Computed values

## TiMoS3 (P21/m)
r2SCAN meta-GGA results
volume per atom: 17.0 Å³ per atom

## SrZr7Ta8C16 (P-1)
r2SCAN meta-GGA results
volume per atom: 12.2 Å³ per atom

## CoGeAs (Pmn21)
r2SCAN meta-GGA results
volume per atom: 15.0 Å³ per atom

## ZrPt2Si2 (I4/mmm)
r2SCAN meta-GGA results
volume per atom: 16.0 Å³ per atom

## Ni5Cu3 (R-3m)
r2SCAN meta-GGA results
volume per atom: 10.8 Å³ per atom

## Zn2Sn2As3P (C2, No. 5)
r2SCAN+rVV10 results
volume per atom: 24.3 Å³ per atom

## CuAlSeS (I2_12_12_1, No. 24)
r2SCANh results
volume per atom: 19.9 Å³ per atom

## ScB3O6 (Ibam, No. 72)
HSE06 hybrid DFT results
volume per atom: 8.9 Å³ per atom

## CaZrGeO5 (P-1, No. 2)
PBE0 results
volume per atom: 13.3 Å³ per atom

## MgCd7O8 (P3m1, No. 156)
r2SCAN meta-GGA results
volume per atom: 15.6 Å³ per atom

## parkerite-type Rh3Bi2S2
r2SCAN+rVV10 results
volume per atom: 19.6 Å³ per atom

## Zr2InC MAX phase (P63/mmc)
r2SCAN meta-GGA results
volume per atom: 18.4 Å³ per atom

## CsI7 (Cmcm, No. 63)
r2SCAN+rVV10 results
volume per atom: 50.2 Å³ per atom

## MoHg8As7P8 (P1, No. 1)
r2SCAN meta-GGA results
volume per atom: 25.1 Å³ per atom

## CaNi4Sb2 (I4/mcm, No. 140)
r2SCAN meta-GGA results
volume per atom: 16.2 Å³ per atom

## C4S6 (P2_1/c, No. 14)
r2SCAN+rVV10 results
volume per atom: 19.0 Å³ per atom
expt.: volume = 19.03 Å³/atom (293 K, diffraction)